Calculated properties

[HSE06] cubic AuLa (space group Pm-3m, No. 221) (remark: doubtful: it includes the strain energy of another functional's geometry): formation energy per atom = -0.78 eV atom⁻¹
[HSE06] LiBi4Sb3O14 (space group C2/c): theoretical E_g^dir = 3.730 eV
[HSE06+D3] γ-indium(II) selenide, ε_[1-100] = -2%, uniaxial: ⟨ε_⊥⟩ = 0.514 %
[evGW0@r2SCAN] monoclinic Zn2Cd3Se3Te2 (space group Cm, No. 8), ε_[100] = -2.25%, uniaxial: theoretical E_g^dir = 1.635 eV
[r2SCAN+D3(BJ)] triclinic C56H62Sn2 (space group P-1, No. 2): directionally averaged hole effective mass (harmonic mean) = 0.844 m₀
[PBEsol+U] PrAgAl3 (space group I4mm): DOS near E_F (about ±0.2 eV) = 3.007 states/eV per atom, electron spin polarization in an energy window around E_F = 90.84 %, largest atomic spin magnetic moment = 1.889 μB
[PBEsol] cubic Zn2AgHf (space group Fm-3m, No. 225): bulk elastic modulus = 123 GPa
[r2SCAN] tetragonal Rh5NiMo4Mg2 (space group I4/mmm, No. 139), (001) biaxial strain, ε = +2% (remark: doubtful): E(ε) − E(0) = 11.32 meV atom⁻¹
[PBEsol] tetragonal GaSnMo6 (space group P4/mmm, No. 123): elastic constant C33 = 268.5 GPa, elastic constant C44 = 116.3 GPa, VRH Poisson's ratio = 0.408, polycrystalline P-wave velocity = 5.390 km s⁻¹, aggregate shear-wave velocity V_S = 2.125 km s⁻¹, Debye temperature derived from elastic moduli = 286.7 K
[rev-vdW-DF2] hexagonal boron(III) chloride (BCl3) (space group P63/m, No. 176), at 8 GPa: G_VRH = 24.17 GPa, isotropic Young's modulus in the Voigt–Reuss–Hill (VRH) scheme = 62.47 GPa, elastic constant C11 = 101.5 GPa, elastic constant C12 = 30.50 GPa, elastic constant C13 = 27.79 GPa
[r2SCAN] orthorhombic NiMnKF6 (space group Imma, No. 74): net spin moment = 0.22 μ_B/atom
[r2SCAN+D3(BJ)] monoclinic TiWSSe3 (space group C2/m, No. 12), at 1.5 GPa: longest S–neighbour distance in the first coordination sphere = 2.488 Å, dilatation ΔV/V = -3.201 %
[optB88-vdW] trigonal TaSnTiS6 (space group P3m1, No. 156), ε_[11-20] = +0.5%, uniaxial: mean atomic volume = 20.9 A^3/atom
[r2SCAN] MnP-type ruthenium monophosphide, at 8 GPa: length of lattice vector a = 5.467 Å, b = 3.116 Å, unit-cell parameter c = 6.101 Å, volumetric mass density = 8.439 g/cc, mean nearest-neighbour distance = 2.322 Å, shortest P–neighbor distance in the first coordination shell = 2.322 Å; vs experiment: RuP (Pnma) at ambient pressure: density = 8.194 g/cm³ (x-ray); RuP (orthorhombic Pnma): a = 5.524, c = 6.128 Å (300 K, powder XRD, on the paper's own axes)
[LDA] ThFe2Si2 (space group I4/mmm), -1.2% uniaxial strain along [100]: DOS near E_F (about ±0.2 eV) = 0.624 states/eV per atom
[PET-OMat-S+D3(BJ) (machine-learned potential)] Sc4In3N7 (space group I4/mmm), I4/mmm order with 19% unlike pairs: mean atomic volume = 11.9 A^3/atom
[CHGNet 0.3.0+D3(BJ) (machine-learned potential)] orthorhombic NbBi3O7 (space group C2221, No. 20), (010) biaxial strain, ε = +2.4%: mean atomic volume = 15.2 A^3/atom
[PBEsol] ZrOS (space group P4/nmm), on the lattice of UOS: mean nearest-neighbour distance = 2.466 Å, mean bond length between the Zr site and its 4 nearest neighbours = 2.248 Å
[PBEsol+SOC] Mn2GeIn (space group P4/mmm): net spin moment = 0.93 μ_B/atom
[r2SCAN] trigonal WNb6TaC4 (space group P3m1, No. 156), (0001) biaxial strain, ε = -0.5%: DOS near E_F (about ±0.4 eV) = 0.378 states/eV per atom, E(ε) − E(0) = 1.127 meV atom⁻¹, mean in-plane normal stress in the tension-positive convention = -2.677 GPa
[PBEsol] orthorhombic RuMo3Nb4 (space group Pmmm, No. 47): DOS near E_F (about ±0.2 eV) = 0.586 states/eV per atom
[PBEsol] tetragonal SnFe2Si (space group P4/mmm, No. 123), keeping the Fe2GaSi lattice: mean nearest-neighbour distance = 2.371 Å, mean bond length between the Sn site and its 14 nearest neighbours = 2.638 Å
[r2SCAN+D3(BJ)] C6H2B2Cl2S4 (space group P-1), at 2 GPa (remark: doubtful): directionally averaged hole effective mass (harmonic mean) = 0.816 m₀
[HSE06] cubic Y2O3 (space group Ia-3): theoretical E_g^dir = 5.688 eV; vs experiment: band gap = 5.6 eV (cubic)